## ZrNi2P2 (space group I4/mmm)
PBEsol results
calculated band gap: 0.00 eV

## Ge4 Si3 Ta1 (space group No. 160)
PBEsol results
remark: without LO-TO splitting
highest zone-center phonon: 395 cm⁻¹

## L12 Ni₃Sn
PBEsol results
density of states within about 0.2 eV of the Fermi level: 0.693 states/eV per atom
mean Fermi velocity: 1.484 10⁵ m/s
resistivity times mean free path, ρλ (mean over directions): 28.73 10⁻¹⁶ Ω m²

## ordered Ge₀.₅Si₀.₅O₂ (space group No. 82)
HSE06 results
volume: 15.7 Å³ per atom

## Ba1 Ce2 Se3 (space group No. 164)
optB86b-vdW results
density of states within about 0.2 eV of the Fermi level: 2.861 states/eV per atom
spin polarisation near the Fermi level: 77.89 %
largest spin moment on one atom: 0.924 μB

## MnCo5Pd2 (space group I4/mmm)
r²SCAN+rVV10 results
magnetic moment: 1.75 μB per atom

## Rb2ThBr2I4 (space group C2/m)
PET-MAD-S 1.6 (machine-learned potential) results
formation energy: -1.92 eV per atom

## As1 Rb1 S2 (space group No. 9), -1% biaxial strain in the (010) plane
LDA results
calculated smallest direct gap: 1.908 eV

## cubic Rb₂KGaF₆
DD-r²SCANH results
calculated smallest direct gap: 11.93 eV

## KAuSe2 (space group P4/mbm), -3% biaxial strain in the (100) plane, other dimensions held
r2SCAN results
remark: without LO-TO splitting
highest zone-center phonon: 234 cm⁻¹
measured: unstrained KAuSe2 (P4/mbm): highest zone-centre phonon = 231 cm⁻¹ (far-infrared absorption)

## Al1 Ba2 Bi1 O6 (space group No. 225)
HSE06 results
remark: doubtful
hole mass (harmonic mean over directions): 0.962 m_e

## Lu4C3 (space group I-43d)
r2SCAN results
volume: 15.6 Å³ per atom

## CrB-type NbB (space group No. 63), -1.6% biaxial strain in the (001) plane
SevenNet-0 (machine-learned potential) results
energy relative to the unstrained cell: 6.598 meV/atom
mean in-plane stress, positive in tension: -5.801 GPa

## Cd3Zn3Se5Te (space group P3m1)
GW (G0W0@HSE06) results
calculated band gap: 1.76 eV

## Cr3 Fe1 Mo2 (space group No. 166), -3% uniaxial strain along [11-20]
HSE06 results
calculated band gap: 0.00 eV

## ordered In₀.₂Al₀.₈Sb (space group No. 119), -1.6% biaxial strain in the (001) plane
HSE03 results
calculated band gap: 1.41 eV